Calculated properties

According to PET-MAD-S 1.6 (machine-learned potential), CoCuSn₂ (space group P3̄m1, trigonal) has a volume per atom of 17.6 Å³ per atom.
According to GGA-PBE, CuGaOTe (space group P3m1, trigonal) (under 4.5 GPa) has a volume per atom of 18.3 Å³ per atom.
At the GGA-PBEsol level, CsRbScTlCl₆ (space group F4̄3m, cubic) shows a volume per atom of 32.3 Å³ per atom.
According to r2SCAN+D3(BJ), Ga₃SbTe₆ (space group R3m, rhombohedral) has a volume per atom of 28.2 Å³ per atom.
According to r²SCAN, SnPbHf2O6 (space group Amm2) has a volume per atom of 14.2 Å³ per atom.
At the PET-OMat-S (machine-learned potential) level, Sr2ZrTiO6 (space group P4/mmm) (at 15 GPa) shows a volume per atom of 12.4 Å³ per atom.
At the PET-OMat-S (machine-learned potential) level, ordered Sn₀.₂₅Ge₀.₇₅Te (space group R3̄m, rhombohedral) shows a volume per atom of 28.4 Å³ per atom.
According to GGA-PBEsol, ordered NiGe₀.₂₅Si₀.₇₅ (space group Pm, monoclinic) has a volume per atom of 12.2 Å³ per atom.
According to PBE+U, Co₂ZrO₅ (space group Cmcm, orthorhombic) has a volume per atom of 12.4 Å³ per atom.
In the lab, unstrained TaGe2 (P6222) shows a volume of 15.79 Å³/atom (diffraction). At the SevenNet-0 (machine-learned potential) level, CrSi2-type TaGe₂ ([0001] axis strained uniaxially by +1%) shows a volume per atom of 16.5 Å³ per atom.
At the PET-MAD-S 1.6 (machine-learned potential) level, ordered In₀.₂₅Sc₀.₂₅Al₀.₅N (space group Pm, monoclinic) shows a volume per atom of 12.5 Å³ per atom.
According to GGA-PBE, GeAs₂STe₃ (space group Imm2, orthorhombic) (under 1 GPa) has a volume per atom of 27.1 Å³ per atom.
At the GGA-PBEsol level, Co₈SiN (space group P4̄2m, tetragonal) shows a volume per atom of 11.3 Å³ per atom.
According to optB88-vdW, ordered Ge₀.₂Si₀.₈C (space group R3m, rhombohedral) has a volume per atom of 11.2 Å³ per atom.
At the r2SCAN+rVV10 level, InAuO (space group P4/mmm) (remark: doubtful: it relaxed to a cell whose proportions differ from the given one's by over 8%) shows a volume per atom of 17.4 Å³ per atom.
At the r²SCAN level, TaTi₄C₅ (space group R3̄m, rhombohedral) ([0001] axis strained uniaxially by +3%) shows a volume per atom of 10.6 Å³ per atom.